{"compound": "ordered Ta0.5Nb1.5AsN", "space_group": "Cm", "system": "under 1.5 GPa", "method": "r²SCAN", "lattice constant a [Å]": 11.38, "lattice constant b [Å]": 3.116, "lattice constant c [Å]": 6.551, "density [g/cm³]": 9.463, "mean distance to the nearest neighbour [Å]": 2.341, "shortest distance from N to its first shell of neighbours [Å]": 2.241}
{"compound": "Fe2Pt5Zn", "space_group": "I4/mmm", "system": "opposite spins on successive (001) layers", "method": "r²SCAN", "lattice constant a [Å]": 3.892, "lattice constant c [Å]": 15.18, "density [g/cm³]": 16.64, "mean distance to the nearest neighbour [Å]": 2.663}
{"compound": "Ga2SeTe2", "space_group": "Imm2", "system": "+2.25% strain applied along the [100] axis", "method": "HSE", "lattice constant a [Å]": 4.241, "lattice constant b [Å]": 12.21, "lattice constant c [Å]": 5.938, "density [g/cm³]": 5.115, "mean distance to the nearest neighbour [Å]": 2.473, "shortest distance from Te to its first shell of neighbours [Å]": 2.647}
{"compound": "6R-tantalum disulfide", "method": "r2SCAN+D3(BJ)", "lattice constant a [Å]": 3.342, "lattice constant c [Å]": 35.71, "density [g/cm³]": 7.070, "mean distance to the nearest neighbour [Å]": 2.464, "shortest distance from Ta to its first shell of neighbours [Å]": 2.459, "longest distance from Ta to its first shell of neighbours [Å]": 2.472, "experimental value": "a = 3.34 Å (6R); TaS2 (phase not stated): density 6.86 g/cm³"}
{"compound": "Ni3PdPt4Pb4", "space_group": "I4mm", "method": "r²SCAN", "lattice constant a [Å]": 5.652, "lattice constant c [Å]": 13.34, "density [g/cm³]": 14.74, "mean distance to the nearest neighbour [Å]": 2.662, "shortest distance from Pb to its first shell of neighbours [Å]": 2.697, "longest distance from Pb to its first shell of neighbours [Å]": 3.007}
{"compound": "Ga2Se2Te", "space_group": "I41md", "method": "HSE", "lattice constant a [Å]": 7.349, "lattice constant c [Å]": 10.89, "density [g/cm³]": 4.801, "mean distance to the nearest neighbour [Å]": 2.456, "shortest distance from Te to its first shell of neighbours [Å]": 2.566, "longest distance from Te to its first shell of neighbours [Å]": 2.566, "experimental value": "a = 7.261, c = 10.72 Å (diffraction)"}
{"compound": "gamma-magnesium orthosilicate", "method": "GGA-PBEsol", "lattice constant a [Å]": 8.077, "density [g/cm³]": 3.547, "mean distance to the nearest neighbour [Å]": 1.785, "experimental value": "a = 8.071 Å (ringwoodite), density 3.559 g/cm³ (ringwoodite (γ), single crystal)"}
{"compound": "In3Al3P4As2", "space_group": "P3m1", "system": "+2% equibiaxial strain in (0001)", "method": "HSE", "lattice constant a [Å]": 4.144, "lattice constant c [Å]": 19.79, "density [g/cm³]": 3.945, "mean distance to the nearest neighbour [Å]": 2.476, "shortest distance from As to its first shell of neighbours [Å]": 2.447, "longest distance from As to its first shell of neighbours [Å]": 2.587}
{"compound": "LiCa2AgCl6", "space_group": "R3", "system": "-1% equibiaxial strain in (0001)", "method": "HSE", "lattice constant a [Å]": 6.754, "lattice constant c [Å]": 18.81, "density [g/cm³]": 2.732, "mean distance to the nearest neighbour [Å]": 2.622, "shortest distance from Cl to its first shell of neighbours [Å]": 2.527, "longest distance from Cl to its first shell of neighbours [Å]": 2.959}
{"compound": "PtS (platinum(II) sulfide)", "space_group": "P4_2/m", "method": "r²SCAN", "lattice constant a [Å]": 6.451, "lattice constant c [Å]": 6.617, "density [g/cm³]": 10.96, "mean distance to the nearest neighbour [Å]": 2.325, "experimental value": "PtS (tetragonal, P42/mmc): density 10.25 g/cm³ (298 K)"}
{"compound": "Cr3S4", "space_group": "R-3", "system": "at 8 GPa", "method": "r²SCAN", "lattice constant a [Å]": 8.539, "lattice constant c [Å]": 9.866, "density [g/cm³]": 4.546, "mean distance to the nearest neighbour [Å]": 2.233, "shortest distance from Cr to its first shell of neighbours [Å]": 2.228, "longest distance from Cr to its first shell of neighbours [Å]": 2.852, "experimental value": "Cr3S4 (C2/m) at ambient pressure: density 4.16 g/cm³"}
{"compound": "MgSn4Se5", "space_group": "R-3m", "method": "r²SCAN", "lattice constant a [Å]": 4.184, "lattice constant c [Å]": 51.58, "density [g/cm³]": 5.695, "mean distance to the nearest neighbour [Å]": 2.940}
{"compound": "RuO4 (ruthenium tetroxide)", "space_group": "I-42m", "method": "HSE06+D3", "lattice constant a [Å]": 4.531, "lattice constant c [Å]": 8.135, "density [g/cm³]": 3.282, "mean distance to the nearest neighbour [Å]": 1.670, "experimental value": "RuO4 (monoclinic, C2/c): density 3.29 g/cm³ (relative density)"}
{"compound": "InSe (indium monoselenide)", "space_group": "I4/mmm", "method": "GGA-PBEsol", "lattice constant a [Å]": 4.132, "lattice constant c [Å]": 11.37, "density [g/cm³]": 6.627, "mean distance to the nearest neighbour [Å]": 2.655, "experimental value": "InSe (phase not stated): density 5.55 g/cm³"}
{"compound": "Pb2Zr3O8", "space_group": "C2/m", "system": "+1.5% equibiaxial strain in (010)", "method": "HSE", "lattice constant a [Å]": 12.79, "lattice constant b [Å]": 6.414, "lattice constant c [Å]": 5.626, "density [g/cm³]": 6.259, "mean distance to the nearest neighbour [Å]": 2.124, "shortest distance from O to its first shell of neighbours [Å]": 2.066}
{"compound": "HfV3", "space_group": "P4/nmm", "method": "GGA-PBEsol", "lattice constant a [Å]": 3.030, "lattice constant c [Å]": 13.09, "density [g/cm³]": 9.158, "mean distance to the nearest neighbour [Å]": 2.624}
{"compound": "HfTi2PdNi3P4", "space_group": "Pm", "system": "+2% equibiaxial strain in (001)", "method": "r²SCAN", "lattice constant a [Å]": 6.276, "lattice constant b [Å]": 3.695, "lattice constant c [Å]": 6.884, "density [g/cm³]": 7.079, "mean distance to the nearest neighbour [Å]": 2.352, "longest distance from Pd to its first shell of neighbours [Å]": 3.041}
{"compound": "Si5CSn4", "space_group": "R3m", "method": "r²SCAN", "lattice constant a [Å]": 4.040, "lattice constant c [Å]": 49.86, "density [g/cm³]": 4.434, "mean distance to the nearest neighbour [Å]": 2.407, "shortest distance from C to its first shell of neighbours [Å]": 2.211, "longest distance from C to its first shell of neighbours [Å]": 2.413}
{"compound": "NaPdAu3C6N6", "space_group": "P312", "method": "r²SCAN", "lattice constant a [Å]": 6.332, "lattice constant c [Å]": 8.197, "density [g/cm³]": 5.113, "mean distance to the nearest neighbour [Å]": 1.455, "shortest distance from Pd to its first shell of neighbours [Å]": 2.187, "longest distance from Pd to its first shell of neighbours [Å]": 2.187}
{"compound": "ordered Sn0.5Ge0.5Se", "space_group": "R-3m", "method": "r²SCAN", "lattice constant a [Å]": 4.107, "lattice constant c [Å]": 40.49, "density [g/cm³]": 5.884, "mean distance to the nearest neighbour [Å]": 2.894}
{"compound": "Li2TiN2", "space_group": "P-3m1", "method": "r²SCAN", "lattice constant a [Å]": 3.065, "lattice constant c [Å]": 5.373, "density [g/cm³]": 3.411, "mean distance to the nearest neighbour [Å]": 1.991}
{"compound": "GeSn8C", "space_group": "R3m", "method": "r²SCAN", "lattice constant a [Å]": 4.379, "lattice constant c [Å]": 54.48, "density [g/cm³]": 5.694, "mean distance to the nearest neighbour [Å]": 2.602, "shortest distance from C to its first shell of neighbours [Å]": 2.191, "longest distance from C to its first shell of neighbours [Å]": 2.191}
{"compound": "EuIr2SiGe", "space_group": "P4/nmm", "method": "PBE+U", "lattice constant a [Å]": 4.234, "lattice constant c [Å]": 10.24}
{"compound": "SbS", "space_group": "P-3m1", "system": "+0.5% equibiaxial strain in (0001)", "method": "r2SCAN+D3(BJ)", "lattice constant a [Å]": 3.973, "lattice constant c [Å]": 22.53, "density [g/cm³]": 4.977, "mean distance to the nearest neighbour [Å]": 2.738, "shortest distance from S to its first shell of neighbours [Å]": 2.671, "longest distance from S to its first shell of neighbours [Å]": 2.903}
{"compound": "C14H4Br10", "space_group": "P-1", "system": "under 1 GPa", "method": "HSE06+D3", "lattice constant a [Å]": 7.666, "lattice constant b [Å]": 7.955, "lattice constant c [Å]": 9.014, "density [g/cm³]": 3.394, "mean distance to the nearest neighbour [Å]": 1.499, "shortest distance from H to its first shell of neighbours [Å]": 1.089, "experimental value": "C14H4Br10 (P-1): a = 7.864, b = 7.97, c = 9.116 Å (273 K, X-ray diffraction, on the paper's own axes)"}
{"compound": "Zr6Co4AgAu", "space_group": "I4/mmm", "system": "+1% strain applied along the [001] axis", "method": "r²SCAN", "lattice constant a [Å]": 4.445, "lattice constant c [Å]": 20.86, "density [g/cm³]": 8.766, "mean distance to the nearest neighbour [Å]": 2.755, "shortest distance from Zr to its first shell of neighbours [Å]": 2.683, "mean transverse strain [%]": -0.465}
{"compound": "NaZnSb (sodium zinc antimonide)", "space_group": "P4/nmm", "system": "-1.5% equibiaxial strain in (001)", "method": "r²SCAN", "lattice constant a [Å]": 4.355, "lattice constant c [Å]": 7.513, "density [g/cm³]": 4.897, "mean distance to the nearest neighbour [Å]": 2.903, "shortest distance from Sb to its first shell of neighbours [Å]": 2.748, "longest distance from Sb to its first shell of neighbours [Å]": 2.748, "experimental value": "unstrained NaZnSb (tetragonal PbClF (Cu2Sb) type, P4/nmm): a = 4.42, c = 7.478 Å (single crystal, 173 K, single-crystal X-ray diffraction)"}
{"compound": "Cr3Si-type Mo3Al", "system": "-1% strain applied along the [111] axis", "method": "r²SCAN", "lattice constant a [Å]": 4.944, "density [g/cm³]": 8.654, "mean distance to the nearest neighbour [Å]": 2.543, "shortest distance from Al to its first shell of neighbours [Å]": 2.755, "longest distance from Al to its first shell of neighbours [Å]": 2.772, "mean transverse strain [%]": 0.302, "experimental value": "unstrained Mo3Al (cP8, Pm-3n): a = 4.96 Å; unstrained Mo3Al (Pm-3n): density 8.619 g/cm³ (X-ray)"}
{"compound": "C4H8N10O8", "space_group": "P-1", "method": "r2SCAN+D3(BJ)", "lattice constant a [Å]": 5.763, "lattice constant b [Å]": 7.298, "lattice constant c [Å]": 8.182, "density [g/cm³]": 1.898, "mean distance to the nearest neighbour [Å]": 1.197, "shortest distance from C to its first shell of neighbours [Å]": 1.312, "experimental value": "a = 5.769, b = 7.321, c = 8.406 Å (single crystal, 296 K, single-crystal X-ray diffraction, on the paper's own axes)"}
{"compound": "Ag2CdSnTeS2Se", "space_group": "Cm", "system": "-1.2% strain applied along the [010] axis", "method": "HSE", "lattice constant a [Å]": 8.636, "lattice constant b [Å]": 8.207, "lattice constant c [Å]": 7.559, "density [g/cm³]": 5.393, "mean distance to the nearest neighbour [Å]": 2.535, "shortest distance from S to its first shell of neighbours [Å]": 2.436}
{"compound": "InGa2Sc3N6", "space_group": "Amm2", "system": "+2% equibiaxial strain in (001)", "method": "r²SCAN", "lattice constant a [Å]": 4.658, "lattice constant b [Å]": 3.665, "lattice constant c [Å]": 18.45, "density [g/cm³]": 4.989, "mean distance to the nearest neighbour [Å]": 2.048, "shortest distance from N to its first shell of neighbours [Å]": 1.965}
{"compound": "Rh5Ge", "space_group": "C2/m", "method": "r²SCAN", "lattice constant a [Å]": 4.667, "lattice constant b [Å]": 8.121, "lattice constant c [Å]": 4.640, "density [g/cm³]": 11.76, "mean distance to the nearest neighbour [Å]": 2.675, "β of the conventional cell [°]": 109.4}